Crystal	Symmetry	Case	Theory	Volume [Å³ per atom]	lab value
HgMg3S2Se2	P3m1, trigonal	-	DFT-r2SCAN	25	-
rock salt zirconium(III) nitride	-	+0.75% biaxial strain in the (001) plane	DFT-PBE	12	unstrained ZrN (Fm-3m): volume 11.99 Å³/atom (diffraction)
silver antimony diselenide	P3m1, trigonal	at 4 GPa	DFT (LDA)	26	-
Co2Pd	P-3m1, trigonal	-	PET-OMat-S (machine-learned potential)	13	-
TiPt3Si4	Pm	-	PET-MAD-S 1.6 (machine-learned potential)	15	-
Co4B3	C2/c, monoclinic	-	SevenNet-0 (machine-learned potential)	8	-
Zr4SSe6Te	P3m1	-	PBE+D3(BJ)	24	-
Li6Hf2O7	C2/c	+3% biaxial strain in the (001) plane	PET-OMat-S (machine-learned potential)	11	-
AuAlCl2Br2	Cm, monoclinic	-	PBE+D3(BJ)	26	-
bcc iridium	-	-	MEAM (force field)	15	Ir (Fm-3m): volume 14.15 Å³/atom (diffraction)
PtPdAu6	P4/mmm, tetragonal	-	MACE-MPA-0 (machine-learned potential)	17	-
Au2AgSn3	R-3c	-	SevenNet-0 (machine-learned potential)	24	-
SiGe5N8	Pm	-1.5% biaxial strain in the (001) plane	PET-MAD-S 1.6+D3(BJ) (machine-learned potential)	12	-
CuBiO2	P3m1, trigonal	at 8 GPa	DFT-PBE	15	-
Hf2NCl	P-6m2, hexagonal	-	PET-OMat-S (machine-learned potential)	15	-
PbZnTe2	R-3m, rhombohedral	at 2 GPa	DFT (LDA)	27	-